Computed values

At the an estimate of Ce³⁺'s light (PBEsol ΔSCF and a learned potential's force constants) level, Ca$_{2}$O$_{4}$Zr (space group Pbam) shows a Ce(III) luminescence Stokes shift (est.) of 0.30 eV and a predicted full width at half maximum of each of the two Ce³⁺ emission sub-bands at 300 K of 235 meV. According to r2SCAN+U, B$_{2}$HfNi$_{5}$O$_{10}$ (space group Pnma) has a density of 6.17 g/cm3 and a signed distance to the hull of all other phases (positive above) of -2 meV atom⁻¹. At the r2SCAN+rVV10 level, the (33-1) surface of Sc3SbS (space group C2/c) shows a surface energy σ of 1.1 J/m2. According to derived from HSE06+D3, and from the study of self-trapping (r2SCAN, with the carrier's self-interaction removed), with any spin-orbit correction, Al$_{5}$In$_{3}$O$_{12}$ (space group Ia-3d) has a calculated energy gap, corrected for any spin-orbit coupling, minus the depth of the self-trapped hole (STH) state measured from the VBM of 2.20 eV. According to r2SCAN meta-GGA, a (112)-oriented Ga$_{2}$PdZr surface (space group Cmcm) has a WF of 4.3 eV. At the r2SCAN meta-GGA level, AuC$_{32}$Si$_{31}$V$_{64}$ (space group P-6m2) (non-spin-polarized) shows a ΔE$_{f}$ of -0.6 eV atom⁻¹. At the r2SCAN meta-GGA level, Be$_{4}$Cd$_{3}$OsP$_{16}$Sn$_{8}$ (space group I-4) shows a ΔE$_{f}$ of -0.2 eV atom⁻¹. According to r2SCAN+rVV10, against HSE06's band edges, Ga on Hf's site in HfGeS3 (space group Pnma) has an ionisation energy of the defect's deepest level with respect to the closer band edge of 0.39 eV and a Ga acceptor level above the valence band maximum of 0.39 eV. At the r2SCAN+rVV10 level, Cu$_{4}$Mg$_{8}$Y (space group I4/mmm) shows a total magnetic moment per atom of 0.0 μB per atom. At the r2SCAN meta-GGA level, CePd5Al2 (space group I4/mmm) (remark: the magnetic order is undecided) shows a total magnetic moment per atom of 0.0 μB per atom. Measurements on it find a saturation moment per atom of 0.25 μB (tetragonal ZrNi2Al5-type, single crystal, in a saturating field, 0.3 K, capacitive Faraday magnetometry). According to r2SCAN meta-GGA, Cu5S4 (space group I-42m) has a ρλ product of 13.8 10⁻¹⁶ Ω m², a ρλ along the best axis of 13.2 10⁻¹⁶ Ω m², a (ρλ)_max (worst axis) of 15.2 10⁻¹⁶ Ω m² and a transport spin polarization (negative if minority spins dominate) of 0.00 %. According to r2SCAN+rVV10, KNa3WO5 (space group C2/m) has a density of 4.29 g/cm3, a signed distance to the hull of all other phases (positive above) of 8 meV atom⁻¹ and an energy of cohesion of 4.88 eV atom⁻¹. At the HSEsol level, BaO$_{6}$Ta$_{2}$ (space group Pbam) shows a ΔE$_{f}$ of -3.2 eV atom⁻¹. At the G0W0@r2SCAN (with r2SCAN's spin-orbit coupling added) level, Ba$_{2}$O$_{7}$Ta$_{2}$ (space group Cmcm) shows a smallest direct bandgap in single-shot GW (G₀W₀) with spin–orbit effects of 4.84 eV and a calculated E$_{g}$,dir − E$_{g}$ (G0W0+SOC) of 0.00 eV. At the r2SCAN meta-GGA level, Han purple (BaCuO$_{6}$Si$_{2}$) (space group I4/mmm) shows a density of 4.22 g/cm3, a signed distance to the hull of all other phases (positive above) of 7 meV atom⁻¹ and an energy of cohesion of 5.92 eV atom⁻¹. According to r2SCAN meta-GGA, Mo$_{8}$Ta (space group I4/mmm) has a shear modulus G of 124 GPa and a modulus of elasticity in tension of 322 GPa. At the HSE06 hybrid DFT level, BaGeO$_{6}$Te (space group P312) shows a calculated electronic band gap of 5.1 eV. According to r2SCAN meta-GGA, Ta$_{5}$W$_{4}$ (space group I4/mmm) (remark: 71% if the elements aren't told apart) has a fraction of the Wulff shape covered by the predominant {hkl} family of 43.7 %. At the r2SCAN meta-GGA level, BaNpO$_{4}$ (space group Pbcm) shows an elongation of the equilibrium crystal habit of 1.1, a flatness of the crystal's equilibrium form of 1.01, a fraction of the Wulff shape covered by the predominant {hkl} family of 40 %, a Wulff-averaged surface energy of 0.82 J/m2, a formation energy E$_{f}$ of 5 nm NPs of -3.179 eV atom⁻¹ and a particle sphericity from the Wulff construction of 0.91. At the HSE06 hybrid DFT level, LaLu$_{23}$O$_{48}$Sr$_{12}$ (space group Cm) shows a calculated electronic band gap of 4.7 eV. According to HSE06+D3, tetragonal BiOBr (space group P4/nmm) has a ΔE$_{f}$ of -1.2 eV atom⁻¹. Experiment gives BiOBr (P4/nmm) a formation enthalpy of -297 kJ/mol, or -1.03 eV/atom. At the r2SCAN meta-GGA level, a neutral C vacancy in Mo2Cr3C2 (space group C2/m) shows a ΔM$_{tot}$ per vacancy of -2.14 Bohr magnetons. At the r2SCAN meta-GGA level, DyGaO$_{3}$ (space group Pnma) (remark: 4f moments left out) shows a total magnetic moment per atom of 0.0 μB per atom. According to r2SCAN+rVV10, a (110)-oriented La$_{2}$O surface (space group P4/mmm) has a WF of 2.5 eV.